Computed values

## Li2NiSi (space group F-43m), pair: Li Ni
a learned potential, in random cells that it relaxed and DFT didn't results
ordering energy by a learned potential: 48 meV per atom

## triclinic InGa3Se6 (space group P1, triclinic)
r2SCAN, of the electrons alone, at long wavelengths results
refractive index: 2.634
birefringence: 0.085

## LiAlMo2O8 (space group P2)
r2SCAN results
volume: 10.2 Å³/atom
experiment: LiAlMo2O8 (P-1): volume 12.83 Å³/atom (diffraction)

## hexagonal K3As (space group P63/mmc, hexagonal)
HSE06 results
calculated band gap: 0.72 eV

## monoclinic Li24(PO3)(PO4)7 (space group Cm, monoclinic)
r2SCAN+rVV10 results
net magnetic moment: 0.00 μB/atom

## ThGa2B2 (space group I4/mmm)
r2SCAN results
volume: 14.8 Å³/atom

## rhombohedral BaSrNH (space group R-3m, rhombohedral)
r2SCAN+rVV10 results
calculated band gap: 2.15 eV

## monoclinic KSbO2 (space group C2/c, monoclinic)
r2SCAN results
hole mass in the heaviest direction: 10.14 mₑ
holes' distance to the next band at their edge: 1.15 eV
electrons' least distance to the next band, among the states near their edge: 1.63 eV
holes' least distance to the next band, among the states near their edge: 0.95 eV
distance from the electrons' edge to the other spin's: 0.00 eV
distance from the holes' edge to the other spin's: 0.00 eV

## MgS (space group F-43m)
HSE06 results
calculated least direct gap: 4.53 eV

## monoclinic NaPb2SbS4 (space group C2, monoclinic)
r2SCAN+rVV10 results
formation energy: -0.71 eV/atom

## orthorhombic AlTi2O5 (space group Cmcm, orthorhombic)
r2SCAN, for the best-conducting or the mean polarisation results
energy of the lowest plasmon for the best-conducting or the mean polarisation: 1.38 eV

## orthorhombic ZrTiO4 (space group Pca21, orthorhombic)
r2SCAN results
net magnetic moment: 0.00 μB/atom

## tetragonal TlAlS2 (space group I-4m2, tetragonal)
r2SCAN+rVV10 results
density: 5.39 g/cm³
energy above competing phases: 59 meV/atom
cohesive energy: 4.05 eV/atom

## orthorhombic NaSrPt (space group Pnma, orthorhombic)
PBEsol results
net magnetic moment: 0.00 μB/atom

## trigonal KTi2TaS6 (space group P-31m, trigonal)
r2SCAN+rVV10 results
least plasma energy over polarisations: 0.18 eV
share of sunlight that a flat surface absorbs: 68 %
plasmonic quality −ε1/ε2 at 633 nm: 0.00
reflectance at 633 nm: 36 %

## monoclinic Tl4CaBr6 (space group C2/m, monoclinic)
r2SCAN+rVV10 results
remark: without LO-TO splitting
highest zone-center phonon frequency: 192 cm-1

## Na2TiO3 (space group P-1)
HSE06 results
calculated band gap: 5.05 eV

## monoclinic PdOsSb2Se2 (space group P21, monoclinic)
PBEsol results
formation energy: -0.30 eV/atom

## tetragonal YNi4P2 (space group P42/mnm, tetragonal)
r2SCAN results
volume: 12.7 Å³/atom

## orthorhombic Rb3AuSn4 (space group Pmmn, orthorhombic)
r2SCAN results
net magnetic moment: 0.00 μB/atom

## orthorhombic PtGeSe (space group Pmn21, orthorhombic)
r2SCAN+rVV10 results
net magnetic moment: 0.00 μB/atom

## Ca2RhH6 (space group Fm-3m)
r2SCAN results
logarithmic mean energy of the phonons that couple in r2SCAN: 60.5 meV
product of λ and the phonons' mean square energy in r2SCAN: 3105 meV²

## trigonal Tl2SnAs2Se6 (space group P-3, trigonal)
HSE06 results
calculated band gap: 1.06 eV
experiment: band gap 1.08 eV (powder, diffuse reflectance)

## orthorhombic LaSiH (space group Cmcm, orthorhombic)
r2SCAN+rVV10 results
formation energy: -0.84 eV/atom